Calculated properties

With GGA-PBEsol, we obtain for sodium bismuth sulfide (NaBiS₂) (R3̄m, No. 166) an average volume per atom of 23.5 Å3/atom.
With PBE+D3(BJ), we obtain for SbNbAs₂Cl₂ (P6̄m2, No. 187) an average volume per atom of 20.8 Å3/atom.
With PET-OMat-S (machine-learned potential), we obtain for InGa₃As₂Sb₂ (Amm2, No. 38) (under biaxial strain of +1.5% in the (010) plane) an average volume per atom of 29.0 Å3/atom.
With RPBE, we obtain for CoRh (P4/mmm, No. 123) (external pressure of 6 GPa) an average volume per atom of 12.5 Å3/atom.
With PET-OMAD-S (machine-learned potential), we obtain for body-centered tetragonal indium an average volume per atom of 25.8 Å3/atom. When it is measured, the volume is 26.14 Å³/atom (diffraction).
Calculations on PbZnSiS4 (R3m) (-0.5% biaxial strain in the (0001) plane) with PBE+D3(BJ) yield an average volume per atom of 22.0 Å3/atom.
Calculations on ordered W₀.₅Mo₀.₅N (Pmma, No. 51) (under biaxial strain of +2.4% in the (010) plane) with GGA-PBE yield an average volume per atom of 10.5 Å3/atom.
With SevenNet-l3i5 (machine-learned potential), we obtain for ZrSi2 (Cmcm) (+1% biaxial strain in the (001) plane) an average volume per atom of 17.1 Å3/atom. Experimentally, unstrained ZrSi2 (Cmcm) has a volume of 16.79 Å³/atom (diffraction).
Calculations on NbMnB₄ (Pmmm, No. 47) (uniaxial strain ∥ [010]: +1.5%) with MACE-MPA-0 (machine-learned potential) yield an average volume per atom of 8.8 Å3/atom.
With GGA-PBE, we obtain for Sr₂ZrRuO₆ (P4/mmm, No. 123) (external pressure of 4 GPa) an average volume per atom of 13.2 Å3/atom.
Calculations on Al4P3As (I-42m) (-1% biaxial strain in the (001) plane) with GFN1-xTB (tight binding) yield an average volume per atom of 21.2 Å3/atom.
Calculations on zinc silicon nitride (ZnSiN₂) (P2₁/c, No. 14) (under biaxial strain of -1.5% in the (001) plane) with SevenNet-l3i5 (machine-learned potential) yield an average volume per atom of 10.9 Å3/atom.
With AM05, we obtain for CsCl-type CoFe an average volume per atom of 10.9 Å3/atom. Experiment gives CoFe (Pm-3m) a volume of 11.66 Å³/atom (diffraction).
With GGA-PBE, we obtain for CsCl-type sodium chloride an average volume per atom of 21.4 Å3/atom. Experimentally, NaCl (Fm-3m) has a volume of 22.43 Å³/atom (diffraction).
Calculations on zinc blende aluminum phosphide (F4̄3m, No. 216) with RPBE yield an average volume per atom of 21.2 Å3/atom.
Calculations on ordered WSe₁.₇₅Te₀.₂₅ (Pm, No. 6) (under biaxial strain of -0.8% in the (001) plane) with PBE+D3(BJ) yield an average volume per atom of 20.2 Å3/atom.
Calculations on Ga₃AlAs₂Bi₂ (Cm, No. 8) with GGA-PBEsol yield an average volume per atom of 26.9 Å3/atom.
With PET-OMAD-S (machine-learned potential), we obtain for ordered Sn₀.₅Ge₀.₅ (Imm2, No. 44) (uniaxial strain ∥ [010]: +1.2%) an average volume per atom of 28.7 Å3/atom.
Calculations on potassium tungstate (K₂WO₄) (C2/m, No. 12) with GGA-PBEsol yield an average volume per atom of 18.1 Å3/atom. Experiment gives K2WO4 (C2/m) a volume of 18.36 Å³/atom (diffraction).
With GGA-PBEsol, we obtain for Pb₃C₂Ge (P3m1, No. 156) an average volume per atom of 22.3 Å3/atom.
With r²SCAN, we obtain for PbSnTe₂ (Pmma, No. 51) (under biaxial strain of -1% in the (001) plane) an average volume per atom of 34.0 Å3/atom.
Calculations on CuAu-I ordered InGaAs2 (P-4m2) (-1.5% biaxial strain in the (001) plane) with PBE+D3(BJ) yield an average volume per atom of 25.5 Å3/atom.
Calculations on Y₂ZnO₄ (R3m, No. 160) (under biaxial strain of -4.5% in the (112̄0) plane) with PET-OMat-S (machine-learned potential) yield an average volume per atom of 14.2 Å3/atom.
With GGA-PBEsol, we obtain for perovskite BaZrS3 (Pnma) (-3% biaxial strain in the (010) plane) an average volume per atom of 23.6 Å3/atom.
Calculations on ruthenium (Ru) (under biaxial strain of +1.5% in the (0001) plane) with GGA-PBEsol yield an average volume per atom of 13.6 Å3/atom. Measurements on unstrained Ru (P63/mmc) find a volume of 13.55 Å³/atom (diffraction).
Calculations on K₅NaSe₃ (P6̄2m, No. 189) with SevenNet-0 (machine-learned potential) yield an average volume per atom of 36.9 Å3/atom.
With GFN1-xTB (tight binding), we obtain for C₃Si₅ (R3m, No. 160) an average volume per atom of 13.7 Å3/atom.
With GGA-PBEsol, we obtain for RuCoSnAl (P4mm, No. 99) (under biaxial strain of +2% in the (001) plane) an average volume per atom of 14.3 Å3/atom.
With GGA-PBEsol, we obtain for MgZn₅O₆ (R3, No. 146) an average volume per atom of 11.9 Å3/atom.
Calculations on ScCo4Al8 (I4/mmm) (-0.8% biaxial strain in the (110) plane) with PET-OMat-S (machine-learned potential) yield an average volume per atom of 13.8 Å3/atom.
With GGA-PBEsol, we obtain for MgZn3O4 (Amm2) an average volume per atom of 12.4 Å3/atom.
With r²SCAN, we obtain for vacancy-ordered double perovskite Rb2SnBr6 (Fm-3m) an average volume per atom of 34.5 Å3/atom.